Computed values

Crystal	Symmetry	System	Functional	Remark	Result	measured
chalcopyrite silver gallium sulfide	I-42d	ε_biax = +1% in the (001) plane	LDA	-	perpendicular strain ε⊥ along the (001) normal -1.500 %	-
tetragonal CaTiO3	I4/mcm	-	PET-OMAD-S (machine-learned potential)	-	V/N 11.0 Å³ per atom	volume 11.76 Å³/atom (298 K, diffraction)
Sn₂CaBaO₆	P4/mmm	ε_biax = -1.6% in the (001) plane	LDA	-	theoretical bandgap energy 1.87 eV	-
Zr₂SrPbO₆	I-42m	-	r2SCAN	-	ΔEf -3.14 eV/atom	-
diamond (carbon)	-	-	PBEsol	-	ν_VRH 0.080; Vickers hardness HV from an empirical formula 79.28 GPa; aggregate compressional wave velocity VP 18.02 km/s; aggregate shear-wave velocity VS 12.17 km/s; Debye temperature ΘD from the average sound velocity 2223 K	Poisson's ratio 0.07 (diamond, CVD), Knoop hardness 7000 kgf/mm² (diamond, 298 K), longitudinal speed of sound 18200 m/s, or 18.2 km/s (diamond, natural diamond), transverse speed of sound 12.8 km/s (diamond), Debye temperature 2230 K (diamond, limit as T approaches 0 K)
zirconium disulfide	-	two-dimensional crystal, uniaxial strain of +1.5% parallel to the shortest primitive vector, no Poisson relaxation	PET-OMAD-S+D3(BJ) (machine-learned potential)	without LO-TO splitting	highest optical phonon frequency at Γ 339 1/cm	-
Ni₂CoSi₆	I4/mmm	ε_biax = +1% in the (110) plane	PBE	-	mean density of states in a window of roughly ±0.2 eV centred on EF 0.170 states/eV per atom; E_strained − E_unstrained 1.541 meV/atom; direction-averaged in-plane stress σip (positive for tension) 1.858 GPa	-
RbAgO	P4/nmm	on the lattice of RbKO	PBE+D3(BJ)	-	theoretical bandgap energy 0.47 eV	-
Al₂BaTe₄	I422	-	PBEsol	-	lowest zone-center optical phonon frequency (negative if imaginary) 25.43 1/cm	-
Ag₂AuIrLu₄	R-3m	uniaxial [0001] strain of -1.2%	PBEsol	-	lattice constant a 4.877 Å; lattice parameter c 23.47 Å; volumetric mass density 13.44 g/cm³; ⟨dNN⟩ 2.888 Å; shortest center-to-vertex distance in the Ag coordination polyhedron 2.901 Å; longest Ag–X distance (X = first-shell neighbor) 3.456 Å	-
GaInSe₂	-	two-dimensional crystal, under an in-plane biaxial strain of +0.75%	HSE06+D3(BJ)	doubtful	IP 6.34 eV	-
SiZr₂SnO₈	Amm2	-	PBEsol	-	volumetric mass density 5.847 g/cm³; ⟨dNN⟩ 1.915 Å; lattice constant a 3.590 Å; cell parameter along the b axis 6.695 Å; lattice parameter c 10.81 Å; ⟨dNN⟩ (Si site, 4-fold coordination) 1.827 Å	-